DFT results

r2SCAN+DMFT at 600 K with a fixed double counting, paramagnetic run on YNb2Al4 (I4/mmm) finished: paramagnetic DMFT band gap = 0.0 eV, mass enhancement m*/m from DFT+DMFT = 1.06, linear specific-heat coefficient γ (DMFT, per f.u.) = 7.7 mJ/(mol K²), maximum DMFT instantaneous local moment √⟨m_z²⟩ = 1.74 μB, largest screened local moment along one axis from paramagnetic DMFT = 0.12 μB
r2SCAN+DMFT at 600 K with a fixed double counting, paramagnetic run on tetragonal CoFe4B3 (I4/mcm, tetragonal), double counting: fixed, bands: r2scan, kelvin: 600 finished: paramagnetic DMFT band gap = 0.0 eV
PBEsol+DMFT at 600 K with a fixed double counting, paramagnetic run on LaPd5 (P6/mmm), double counting: fixed, bands: pbesol, kelvin: 600 finished: paramagnetic DMFT band gap = 0.0 eV, mass enhancement m*/m from DFT+DMFT = 1.10, linear specific-heat coefficient γ (DMFT, per f.u.) = 15.3 mJ/(mol K²), largest screened local moment along one axis from paramagnetic DMFT = 0.10 μB, maximum DMFT instantaneous local moment √⟨m_z²⟩ = 0.71 μB
PBEsol+DMFT at 600 K with J = 0 eV and a fixed double counting, paramagnetic run on cubic Ti2MgTe4 (Fd-3m, cubic), j: 0.0, double counting: fixed, bands: pbesol, kelvin: 600 finished: paramagnetic DMFT band gap = 0.0 eV, mass enhancement m*/m from DFT+DMFT = 2.41, linear specific-heat coefficient γ (DMFT, per f.u.) = 77.7 mJ/(mol K²), largest screened local moment along one axis from paramagnetic DMFT = 0.70 μB, maximum DMFT instantaneous local moment √⟨m_z²⟩ = 1.46 μB
r2SCAN+DMFT at 600 K with a fixed double counting, paramagnetic run on hexagonal CrLu3Pr3SbTe (P-62m, hexagonal) (remark: 4f levels left out; 4f moments left out) finished: paramagnetic DMFT band gap = 0.0 eV, mass enhancement m*/m from DFT+DMFT = 1.39, instantaneous local moment (DFT+DMFT) = 2.71 μB
PBEsol+DMFT at 600 K with a fixed double counting, paramagnetic run on orthorhombic FeGe2 (Cmce, orthorhombic), double counting: fixed, bands: pbesol, kelvin: 600 finished: paramagnetic DMFT band gap = 0.0 eV, mass enhancement m*/m from DFT+DMFT = 1.80, linear specific-heat coefficient γ (DMFT, per f.u.) = 16.8 mJ/(mol K²), largest screened local moment along one axis from paramagnetic DMFT = 0.80 μB, maximum DMFT instantaneous local moment √⟨m_z²⟩ = 1.88 μB [measured: FeGe2 (I4/mcm): band gap = 0 eV (metallic, no gap)]
PBEsol+DMFT at 600 K with a fixed double counting, paramagnetic run on tetragonal SnV2 (I4/mmm, tetragonal) finished: paramagnetic DMFT band gap = 0.0 eV, mass enhancement m*/m from DFT+DMFT = 1.40, linear specific-heat coefficient γ (DMFT, per f.u.) = 6.9 mJ/(mol K²), maximum DMFT instantaneous local moment √⟨m_z²⟩ = 1.97 μB, largest screened local moment along one axis from paramagnetic DMFT = 0.30 μB
r2SCAN+DMFT at 600 K with a fixed double counting, paramagnetic run on VRu3Ge2 (P-3m1), double counting: fixed, bands: r2scan, kelvin: 600 finished: paramagnetic DMFT band gap = 0.0 eV, largest screened local moment along one axis from paramagnetic DMFT = 0.77 μB, maximum DMFT instantaneous local moment √⟨m_z²⟩ = 1.87 μB
r2SCAN+DMFT at 600 K with J = 0.6 eV and a fixed double counting, paramagnetic run on Lu2FeCoC2 (P-4m2), j: 0.6, double counting: fixed, bands: r2scan, kelvin: 600 finished: paramagnetic DMFT band gap = 0.0 eV, largest screened local moment along one axis from paramagnetic DMFT = 0.70 μB, maximum DMFT instantaneous local moment √⟨m_z²⟩ = 1.76 μB
PBEsol+DMFT at 600 K with a fixed double counting, paramagnetic run on Fe2ZnGa3Ge2 (P21/c), double counting: fixed, kelvin: 600 finished: paramagnetic DMFT band gap = 0.0 eV, mass enhancement m*/m from DFT+DMFT = 1.40, linear specific-heat coefficient γ (DMFT, per f.u.) = 22.5 mJ/(mol K²), largest screened local moment along one axis from paramagnetic DMFT = 0.30 μB, maximum DMFT instantaneous local moment √⟨m_z²⟩ = 1.67 μB
PBEsol+DMFT at 600 K, paramagnetic run on Cu7In6TiO14 (R-3), double counting: following, bands: pbesol, kelvin: 600 finished: paramagnetic DMFT band gap = 0.4 eV, largest screened local moment along one axis from paramagnetic DMFT = 0.96 μB, maximum DMFT instantaneous local moment √⟨m_z²⟩ = 1.35 μB
PBEsol+DMFT at 600 K, paramagnetic run on tetragonal Nb8MnO7 (P4/mmm, tetragonal), double counting: following, bands: pbesol, kelvin: 600 finished: paramagnetic DMFT band gap = 0.0 eV, mass enhancement m*/m from DFT+DMFT = 1.13, linear specific-heat coefficient γ (DMFT, per f.u.) = 14.0 mJ/(mol K²), long-lived local magnetic moment (DMFT) = 0.12 μB, instantaneous local moment (DFT+DMFT) = 1.86 μB
r2SCAN+DMFT at 600 K with a fixed double counting, paramagnetic run on LiCo3Ni4H2 (P-3m1), double counting: fixed, bands: r2scan, kelvin: 600 finished: paramagnetic DMFT band gap = 0.0 eV, largest screened local moment along one axis from paramagnetic DMFT = 0.81 μB, maximum DMFT instantaneous local moment √⟨m_z²⟩ = 1.60 μB
PBEsol+DMFT at 600 K with a fixed double counting, paramagnetic run on orthorhombic MnNbSi (Pnma, orthorhombic) finished: paramagnetic DMFT band gap = 0.0 eV, maximum DMFT instantaneous local moment √⟨m_z²⟩ = 2.55 μB, largest screened local moment along one axis from paramagnetic DMFT = 1.83 μB
r2SCAN+DMFT at 600 K with a fixed double counting, paramagnetic run on cubic AlVNbTi (F-43m, cubic), double counting: fixed, bands: r2scan, kelvin: 600 finished: paramagnetic DMFT band gap = 0.0 eV, mass enhancement m*/m from DFT+DMFT = 1.26, linear specific-heat coefficient γ (DMFT, per f.u.) = 12.6 mJ/(mol K²), largest screened local moment along one axis from paramagnetic DMFT = 0.40 μB, maximum DMFT instantaneous local moment √⟨m_z²⟩ = 1.94 μB
PBEsol+DMFT at 600 K with a fixed double counting, paramagnetic run on monoclinic Cr4ScLuSi4 (P2_1/m, monoclinic) finished: paramagnetic DMFT band gap = 0.0 eV, mass enhancement m*/m from DFT+DMFT = 3.04, linear specific-heat coefficient γ (DMFT, per f.u.) = 86.1 mJ/(mol K²), instantaneous local moment (DFT+DMFT) = 2.74 μB, long-lived local magnetic moment (DMFT) = 1.88 μB